First-principles data

silver iodide [Fm-3m, no. 225] by DFT (PBEsol) → polycrystalline shear modulus in the Voigt-Reuss-Hill approximation 13.90 GPa, E_VRH 37.96 GPa, stiffness matrix element C11 74.54 GPa, stiffness matrix element C12 33.21 GPa, stiffness matrix element C44 10.61 GPa; vs observed: AgI (β, P63mc): shear modulus 4.4 GPa, Young's modulus 12 GPa
W2Mo3N5 [P-6m2, no. 187], +1.6% biaxial strain in the (0001) plane by DFT (PBEsol) → lattice constant a 2.891 angstrom, lattice constant c 14.12 angstrom, D_calc 11.79 g/cm^3, mean nearest-neighbor separation 2.169 angstrom, smallest first-neighbour distance of nitrogen 2.154 angstrom, longest N–X distance (X = first-shell neighbor) 2.225 angstrom
HfZr2SiS8 [Pmm2] by SCAN → density of states within about 0.4 eV of the Fermi energy 0.303 states/eV per atom
WTaSe2Te2, sheet by RPBE → calculated bandgap energy 0.00 eV
Hf4Se3S5 [Cm, no. 8], Cm order with 50% unlike pairs by rev-vdW-DF2 (remark: doubtful: it includes the strain energy of another functional's geometry) → energy difference ΔE with respect to the Cm arrangement having 58% dissimilar-atom pairs 0.038 meV/atom
hafnium oxide, 2D slab, -1.2% biaxial strain in its plane by DFT (PBEsol) → calculated E_g (direct) 5.051 eV
CaCuGaP2 [I-4m2, no. 119] by WC → stiffness matrix element C11 170.4 GPa, stiffness matrix element C12 33.32 GPa, stiffness matrix element C13 38.59 GPa, stiffness matrix element C33 119.5 GPa, stiffness matrix element C44 -5.28 GPa
Ag3BiSe3 [R3c, no. 161] by DFT (PBE) → D_calc 7.113 g/cm^3, mean nearest-neighbor separation 2.621 angstrom, lattice constant a 11.97 angstrom, lattice constant c 8.683 angstrom, average distance from the Bi site to its 3 nearest neighbors 2.765 angstrom
SiGe [I-4m2, no. 119], -0.8% biaxial strain in the (001) plane by PET-OMAD-S (machine-learned potential) → average volume per atom 21.1 Å³/atom
L11 PtCu [R-3m, no. 166], -1% uniaxial strain along [0001] by DFT (PBE) → density of states within about 0.2 eV of the Fermi energy 0.444 states/eV per atom, mean carrier speed at the Fermi energy 7.110 10⁵ m/s, elastic strain energy 1.237 meV/atom, uniaxial stress σ (positive in tension) -2.374 GPa
PtNiGe2 [Pmc21, no. 26] by DFT (PBEsol) → average volume per atom 15.0 Å³/atom
NiAu7 [Fm-3m, no. 225] by DFT (PBE) (remark: doubtful) → density of states within about 0.2 eV of the Fermi energy 0.382 states/eV per atom
LiMn2BiO4 [P4/nmm, no. 129] by PBE+U → average volume per atom 14.8 Å³/atom
rhombohedral tungsten disulfide, -1% biaxial strain in the (10-10) plane by GFN1-xTB (tight binding) → average volume per atom 16.7 Å³/atom; vs observed: unstrained WS2 (R3m): volume 17.74 Å³/atom (diffraction)
TiVO4 [I-4m2], -3% biaxial strain in the (110) plane, other dimensions held by MACE-MPA-0 (machine-learned potential) → elastic strain energy 24.90 meV/atom, average in-plane stress (tensile positive) -12.24 GPa
MnFePtNi [Pmmm, no. 47], +0.8% biaxial strain in the (010) plane by DFT (PBEsol) → density of states within about 0.2 eV of the Fermi energy 1.085 states/eV per atom, mean carrier speed at the Fermi energy 2.914 10⁵ m/s, spin polarization ratio near the Fermi energy -43.15 %, largest atomic spin magnetic moment 3.313 μ_B
chromium antimonide [P63/mmc, no. 194], started as wurtzite by revPBE (remark: doubtful: it includes the strain energy of another functional's geometry) → total-energy difference E − E_P63/mmc 271.7 meV/atom
Hf3Pd [P63/mmc, no. 194], at 5 GPa by DFT (r2SCAN) → density of states within about 0.2 eV of the Fermi energy 0.984 states/eV per atom
Sr2HfLaO6 [Fm-3m, no. 225] by PW91 → density of states within about 0.2 eV of the Fermi energy 0.706 states/eV per atom
WMoGe2Si2 [Cmmm, no. 65] by PET-OMAD-S (machine-learned potential) → average volume per atom 14.1 Å³/atom
InAlP2 [R3m], on the lattice of GaAlP2 by DFT (PBEsol) (remark: without LO-TO splitting) → highest optical phonon frequency at Γ 484 cm⁻¹
HfTi2VO8 [P-4m2, no. 115] by DFT (r2SCAN) → average volume per atom 11.8 Å³/atom
NiO [Fm-3m] by DFT (PBE) (remark: not the ground state) → density of states within about 0.2 eV of the Fermi energy 0.542 states/eV per atom, mean carrier speed at the Fermi energy 2.872 10⁵ m/s, spin polarization ratio near the Fermi energy 9.80 %, largest atomic spin magnetic moment 1.468 μ_B; vs observed: ordered moment 2.2 μB (for Ni, 300 K, magnetic X-ray scattering)
Ga2TeSe [P-3m1, no. 164], -3.6% uniaxial strain along [0001] by r2SCAN+D4 → elastic strain energy 3.583 meV/atom, uniaxial stress σ (positive in tension) -1.137 GPa